Calculated properties

Q: What does AM05 give for the (010) surface plane of Pb3Se2Te in C2/c, No. 15 (19.8 Å thick film)?
A: The ionization potential (IP) is 4.55 eV.

Q: What does PBE+D3(BJ) give for a nanosheet of Ga3P3H2 in R3m, No. 160 (1 ML) (remark: doubtful)?
A: The ionization potential (IP) is 3.57 eV.

Task: estimate the vdW-DF result for the (100) surface of ZrO2 in P42/nmc (3.6 Å film).
Answer: ionization potential (IP) 6.37 eV

Q: What does revPBE give for the (001) surface plane of GeSi3 in P2/m, No. 10 (film thickness: 13.4 Å, termination: H)?
A: The ionization potential (IP) is 4.41 eV.

Task: estimate the r2SCAN+rVV10 result for a nanosheet of WSeTe in R3m, No. 160 (2L) (remark: doubtful).
Answer: ionization potential (IP) 5.49 eV

Q: What does PBE+D3(BJ) give for a nanosheet of Bi2Sb2Se3Te3 in Cm, No. 8 (1 ML) (remark: doubtful)?
A: The ionization potential (IP) is 5.58 eV.

Q: What does LDA give for the (10-10) surface plane of WZ GaAs (17.5 Å thick film)?
A: The ionization potential (IP) is 4.99 eV.
Measurements on GaAs (F-43m) find an ionisation energy of 5.56 eV.

Q: What does PBE give for a nanosheet of Sb2S3?
A: The ionization potential (IP) is 5.48 eV.

Q: What does PBE give for the (001) surface plane of ferruccite (NaBF4) (13.8 Å thick film)?
A: The ionization potential (IP) is 9.22 eV.

Task: estimate the PBEsol+D3 result for a nanosheet of Al2SeS in R3m, No. 160 (4L) (remark: doubtful).
Answer: ionization potential (IP) 5.43 eV

Task: estimate the PBE result for the (001) surface of Ag2CO3 in P21/m (10.0 Å film).
Answer: ionization potential (IP) 6.06 eV

Task: estimate the HSE06 result for the (11-20) surface of In3P2Sb in P3m1 (6.6 Å film).
Answer: ionization potential (IP) 5.40 eV

Task: estimate the HSE06@PBE result for the (010) surface plane of MgGeAs2 in Pna2_1, No. 33 (8.4 Å thick film).
Answer: ionization potential (IP) 5.61 eV

Q: What does PBE+D3(BJ) give for a sheet of α-ZrNI in Pmmn (1 layer)?
A: The ionization potential (IP) is 5.85 eV.

Task: estimate the r2SCAN+rVV10 result for a nanosheet of alpha-SnSe (4L).
Answer: ionization potential (IP) 4.59 eV
In the lab, SnSe (orthorhombic (GeS-type, Pnma)) shows an ionisation energy of 4.92 eV ((100) face, XPS secondary cut-off).

Q: What does RPBE+D3 give for the (010) surface plane of Na3AlGeSe in Ima2, No. 46 (20.6 Å thick film)?
A: The ionization potential (IP) is 2.52 eV.